MnFe7N2 [I4/mmm] by PBEsol (remark: not the ground state; doubtful: two programs disagree under PBEsol) => volume 10 Å^3/atom
CIN [R3m], at 4 GPa by vdW-DF2 (remark: without LO-TO splitting) => highest Γ-point phonon frequency 2178 cm-1 [experimental value: CIN (R3m) at ambient pressure: highest zone-centre phonon = 2172 cm⁻¹ (78 K, Raman)]
LiBeAs [P4/nmm] by PET-MAD-S 1.6 (machine-learned potential) => volume 14 Å^3/atom [experimental value: volume = 14.57 Å³/atom (diffraction)]
BiTlMgCl$_6$ [P312, trigonal] by rVV10+SOC (remark: doubtful: it relaxed to a cell whose proportions differ from the given one's by over 8%) => enthalpy of formation -1.4 eV per atom
C$_2$HgN$_2$Te$_2$ [P2$_1$/c, monoclinic] by r²SCAN+D3(BJ) (remark: doubtful: it relaxed to a cell whose proportions differ from the given one's by over 8%) => enthalpy of formation 0.4 eV per atom
PdMo$_2$Si$_3$ [Amm2, orthorhombic], same cell size and shape as Mo$_2$GeSi$_3$ by HSE06 => calculated electronic band gap 0.0 eV
Sb$_3$Al$_2$P$_3$As$_2$ [Imm2, orthorhombic] by r2SCAN => density of states within about 0.2 eV of the Fermi energy 0.263 states/eV per atom
Al$_2$Zr [P6/mmm, hexagonal] by r2SCAN => length of lattice vector a 4.407 angstrom, c 3.199 angstrom, density ρ 4.481 g/cc, mean nearest-neighbour distance 2.698 angstrom, shortest Zr–neighbor distance in the first coordination shell 3.005 angstrom, distance from zirconium to the furthest atom in its first coordination sphere 3.199 angstrom [experimental value: Al2Zr (P63/mmc): density = 4.561 g/cm³ (X-ray density)]
Al$_2$GaP$_2$As [P3m1, trigonal] by r2SCAN => length of lattice vector a 3.914 angstrom, c 9.581 angstrom, density ρ 3.404 g/cc, mean nearest-neighbour distance 2.380 angstrom, shortest P–neighbor distance in the first coordination shell 2.367 angstrom, distance from phosphorus to the furthest atom in its first coordination sphere 2.387 angstrom
LaZr3Al8 [P3m1] by r2SCAN => density ρ 4.611 g/cc, mean nearest-neighbour distance 2.811 angstrom, length of lattice vector a 5.357 angstrom, c 9.106 angstrom, average nearest-neighbor distance at the 16-coordinate La site 3.276 angstrom
PdAuCa$_2$ [Fm$\bar{3}$m, cubic] by HSEsol => volume 22 Å^3/atom
Pd$_4$HfLu$_3$ [Cm, monoclinic], ε_[001] = +1.6%, uniaxial by r2SCAN => min. optical phonon freq. at Γ (imag. as negative) 28.95 cm-1
In$_3$Sc$_2$Sr [P4/mmm, tetragonal] by r²SCAN+SOC => density of states within about 0.2 eV of the Fermi energy 0.669 states/eV per atom
Sr2GeO4 [P21/m] by HSE06 => calculated direct band gap 5.349 eV
TiZrHf$_2$O$_8$ [Imm2, orthorhombic] by r²SCAN+rVV10 => calculated electronic band gap 3.1 eV
Ti3C [R-3c] by r2SCAN => calculated electronic band gap 0.0 eV